Calculated properties

1. PbSnTeSe (Pmm2, orthorhombic), -1.5% [100] uniaxial strain, lateral dimensions fixed: HSE06 calculated E_g^dir 0.221 eV, ΔE vs. the undeformed cell 1.644 meV/atom, longitudinal stress in uniaxial tension (+) or compression (−) -1.125 GPa
2. RhInCu2 (Pmm2, orthorhombic): GGA-PBEsol average volume per atom 14.2 Å³/atom
3. CaRhFeAsP (Imm2, orthorhombic), under +0.75% shear between [010] and [001]: LDA (remark: doubtful: it relaxed to a cell whose proportions differ from the given one's by over 8%) calculated energy gap 0.00 eV
4. TiCu5 (F-43m): HSE06 average volume per atom 12.9 Å³/atom
5. VCo6Ge (P4/mmm, tetragonal), (001)-plane biaxial strain: -1%: GGA-PBEsol net spin moment 0.56 μB/atom
6. C4H9Cl2F3O3PSeSb (P2_1/c, monoclinic): vdW-DF-cx (remark: doubtful) electron effective mass 2.41 mₑ
7. MnCu2Ga (Fm-3m, cubic), starting from the Fm-3m structure: LDA E_f 0.06 eV atom⁻¹
8. Ir3Ag2Cu2 (I4mm): r²SCAN theoretical density 15.15 g/cm^3, average nearest-neighbor distance 2.652 angstrom, cell parameter a 2.727 angstrom, unit cell dimension c 27.12 angstrom, first-shell ⟨d⟩ at the Ir site 2.693 angstrom
9. ordered LiMg0.5Cd0.5Bi (P-4m2, tetragonal): GGA-PBEsol (remark: without LO-TO splitting) highest phonon wavenumber at q = 0 (without LO–TO splitting) 297 cm-1
10. TaCoNi (Cmcm, orthorhombic): r²SCAN Debye characteristic temperature from elastic data 386.5 K
11. Pt2ZnGe2 (P-3m1, trigonal), at 6 GPa: r²SCAN relative volume change -3.849 %
12. Cd3Sn3S4Se2 (C2/m, monoclinic): GGA-PBEsol E_f -0.47 eV atom⁻¹
13. AlSe (I4/mmm): GGA-PBEsol theoretical density 4.464 g/cm^3, average nearest-neighbor distance 2.482 angstrom, cell parameter a 3.827 angstrom, unit cell dimension c 10.76 angstrom, average Al-site bond length (6 nearest neighbors) 2.661 angstrom
14. Sc3Mn2IrSnGe2 (Amm2), +1.5% uniaxial strain along [010]: GGA-PBEsol net spin moment 0.61 μB/atom
15. Ta4Re (I4/m, tetragonal), at 15 GPa: PET-OMAD-S (machine-learned potential) average volume per atom 15.9 Å³/atom
16. orthorhombic MgSiN2, ε_[001] = +1.6%, uniaxial: DD-RSH-CAM calculated energy gap 6.33 eV; vs measured: unstrained MgSiN2 (wurtzite-type superstructure, orthorhombic, Pna21): band gap 5.6 eV (powder, X-ray absorption and emission spectroscopy)
17. CdGa4Bi4Se (R3m): PET-OMAD-S (machine-learned potential) G_VRH 16.32 GPa, Young's modulus (Voigt–Reuss–Hill average) 43.32 GPa, stiffness matrix element C11 68.12 GPa, stiffness matrix element C12 31.47 GPa, stiffness matrix element C13 25.85 GPa, stiffness matrix element C33 72.64 GPa
18. rhombohedral LaCuO3, (0001)-plane biaxial strain: +0.5%: r²SCAN out-of-plane strain normal to (0001) -0.420 %
19. LuScTa2O8 (P2): GGA-PBEsol E_f -3.29 eV atom⁻¹
20. ScSb3Se6 (R-3m, rhombohedral), (0001)-plane biaxial strain: +1%: HSE06 (remark: doubtful) calculated energy gap 0.40 eV
21. In2AlN2As (P3m1, trigonal), cell parameters taken from In2AlN2P: sX-LDA calculated energy gap 0.00 eV
22. IrNi2Sn (P4/mmm): HSE06 density of states N(E) averaged over approximately E_F ± 0.2 eV 0.416 states/eV per atom, mean magnitude of the group velocity on the Fermi surface 5.214 10⁵ m/s
23. PbHgSeTe (P3m1): HSE06 calculated E_g^dir 0.306 eV
24. Co3RuNi4Si4 (P-1, triclinic), under biaxial strain of +2% in the (100) plane, other dimensions fixed: HSE06 calculated energy gap 0.00 eV
25. RuSb (Pnma, orthorhombic), (010)-plane biaxial strain: +0.8%: vdW-DF2 density of states N(E) averaged over approximately E_F ± 0.2 eV 0.983 states/eV per atom, ΔE vs. the undeformed cell 0.992 meV/atom, mean in-plane stress σ_∥ (positive = tensile) 1.168 GPa
26. ordered In0.25Al0.75P0.75Sb0.25 (Pmm2, orthorhombic), +2% [001] uniaxial strain, lateral dimensions fixed: rSCAN calculated E_g^dir 1.225 eV
27. MgGeO2 (Cm, monoclinic): rev-vdW-DF2 (remark: doubtful: it relaxed to a cell whose proportions differ from the given one's by over 8%) electron effective mass 0.62 mₑ
28. Ge2H6O2S (Cmcm, orthorhombic): DD-r²SCANH calculated energy gap 5.98 eV
29. Mg3Hg3Se5Te (P3m1, trigonal): PET-OMat-S (machine-learned potential) (remark: without LO-TO splitting) highest phonon wavenumber at q = 0 (without LO–TO splitting) 282 cm-1
30. ordered Ba1.5Sr0.5SnO4 (Amm2, orthorhombic): MACE-MPA-0 (machine-learned potential) E_f -2.48 eV atom⁻¹
31. Mg2ZnAl2 (P2/m, monoclinic): HSE06 lowest ω_opt(Γ) (< 0 if imaginary) 70.66 cm-1
32. ordered CdSe0.75Te0.25 (Cm, monoclinic), (100)-plane biaxial strain: -1.2%: r²SCAN average volume per atom 30.0 Å³/atom